Computed values

1. gold tungsten sulfide (Au2WS4) in P-42m, nanosheet, 3-layer slab: HSE06@PBE IP 5.49 eV
2. lanthanum oxyselenide(11-20) slab in P-3m1, t_film = 4.0 Å: MACE-MPA-0 (machine-learned potential) surface energy 0.76 J/m2
3. Ca2AsH in P4/mmm, neutral H-site vacancy, 32 atoms/cell: PBEsol net spin magnetisation per cell 1 μB, largest single-site spin moment (m_max) 0.030 μB
4. scandium zinc tin oxide (Sc2ZnSnO6) in R3: SevenNet-0 (machine-learned potential) incompressibility 155 GPa
5. Ti-Mo-Fe compound TiMoFe2 in P4/mmm: PET-OMat-S (machine-learned potential) softest optical mode frequency at q = 0 (negative if unstable) 152.3 cm-1
6. cobalt metal, (111)-cut slab, ~10 Å thick, outermost Co replaced by Pt: revPBE calculated band-gap energy 0.00 eV
7. FeB-type hafnium monosilicide in Pnma: r2SCAN density of electronic states g(E) within roughly 0.2 eV on either side of the Fermi level 0.194 states/eV per atom
8. Ca4PAsI2(010) slab in C2/m, t_film = 10.9 Å: LDA calculated lowest direct band-gap energy E_dir 1.176 eV
9. titanium tin sulfide (TiSnS4) in Imma: PET-OMat-S+D3(BJ) (machine-learned potential) formation energy -0.91 eV/atom
10. Mo4S3Te5, nanosheet: r2SCAN density of electronic states g(E) within roughly 0.4 eV on either side of the Fermi level 0.268 states/eV per atom
11. aluminium phosphide, (110)-cut slab, thickness ≈ 10 Å: PBEsol cell length a 3.872 Å, unit cell dimension b 5.476 Å, mean nearest-neighbour (NN) spacing 2.344 Å, separation of the outermost nuclei along the surface normal 8.094 Å
12. Mg2Fe2Cl2I5Br, nanosheet: PBEsol formation energy -0.92 eV/atom
13. α-gallium(III) nitride(10-10) slab, t_film = 5.5 Å: LDA IP 6.08 eV [experiment: GaN (P63mc): ionisation energy = 7.5 eV (p-type; sum of electron affinity and band gap)]
14. CdAsSe3 in R-3: PET-OMAD-S+D3(BJ) (machine-learned potential) incompressibility 8 GPa
15. rutile-type manganese difluoride, F-site Se, 1 of 16 replaced: PBEsol (remark: doubtful) volumetric strain based on volume per atom 3.141 %
16. TaNbAsP in Imm2, As-site Sn, 20% Sn doping: PBEsol density of electronic states g(E) within roughly 0.4 eV on either side of the Fermi level 0.308 states/eV per atom
17. calcium cadmium tin oxide (CaCdSn2O6) in R3: SevenNet-0 (machine-learned potential) polycrystalline transverse sound velocity 2.816 km s⁻¹, ΘD (elastic) 392.9 K
18. strontium iridium oxide (Sr2Ir3O8) in R-3m: LAK (remark: doubtful: the average over energy may be far from the value at the Fermi level itself, and can even change the other way) density of electronic states g(E) within roughly 0.4 eV on either side of the Fermi level 0.425 states/eV per atom
19. GaAlO3 in R32: PBE formation energy -2.37 eV/atom
20. barium strontium titanium oxide (Ba2SrTi3O9) in P4mm: PBEsol cell length a 3.939 Å, lattice parameter c 11.96 Å
21. yttrium scandium indium nitride (Y2Sc3InN6) in Pm, neutral Y-site vacancy (site 1 of 2), 36 atoms/cell: LDA (remark: doubtful: the moment doesn't fit the electron count, so bands are partly filled on this k-mesh) calculated widest DOS gap near the Fermi level EF 1.679 eV, calculated energy separation between the highest filled and lowest empty states 0.000 eV
22. trisodium antimonate in P-43n, Sb-site P, 1 of 4 replaced: PBE (remark: doubtful: it includes the strain energy of another functional's geometry) ΔE_sub -5.31 eV
23. strontium magnesium oxide (SrMgO4) in P21/c: PBEsol directionally averaged hole effective mass (harmonic mean) 2.541 m_e, GH 48.39 GPa, VRH Young's modulus 125.7 GPa, highest phonon frequency at q = 0 for the cell used in the calculation 915.5 cm-1, Poisson's ratio (Voigt–Reuss–Hill average) 0.299, aggregate compressional wave velocity VP 6.414 km s⁻¹
24. NaCl-type gallium(III) arsenide: GFN1-xTB (tight binding) incompressibility 70 GPa [experiment: GaAs (F-43m): bulk modulus = 74.8 GPa]
25. lithium silver germanide (LiAg2Ge) in Fm-3m, (110)-oriented surface, t_film = 11.4 Å: MACE-MPA-0 (machine-learned potential) surface energy 0.70 J/m2
26. indium gallium aluminum phosphide (InGa3AlP5) in R3m, neutral Ga-site vacancy (site 1 of 3), 40 atoms/cell: PBEsol largest single-site spin moment (m_max) 0.202 μB
27. NiAl2 in P-3m1, neutral Al vacancy, 27-atom cell: r²SCAN+rVV10 density of electronic states g(E) within roughly 0.4 eV on either side of the Fermi level 0.432 states/eV per atom
28. gallium aluminum arsenide (Ga3Al2As5) in Imm2, (100)-oriented surface, t_film = 8.1 Å: RPBE IP 5.06 eV
29. magnesium zinc sulfide (MgZn2S3) in P3m1, neutral Zn-site vacancy (site 2 of 2), pure-element reservoirs, 24-atom supercell: r²SCAN+D3(BJ) (remark: doubtful: it includes the strain energy of another functional's geometry) formation energy E_f 4.83 eV
30. Cu-Al compound CuAl5 in Cmmm: PBEsol density of electronic states g(E) within roughly 0.4 eV on either side of the Fermi level 0.352 states/eV per atom
31. WGeSi in Cmmm, neutral Ge vacancy, 36-atom cell: PBEsol average outward movement of the atoms coordinating the defect site -0.063 Å, greatest distance moved by any host atom 0.247 Å
32. nickel monosilicide, (001)-cut slab, ~11 Å thick, outermost Ni replaced by Co: PBE density of electronic states g(E) within roughly 0.2 eV on either side of the Fermi level 0.364 states/eV per atom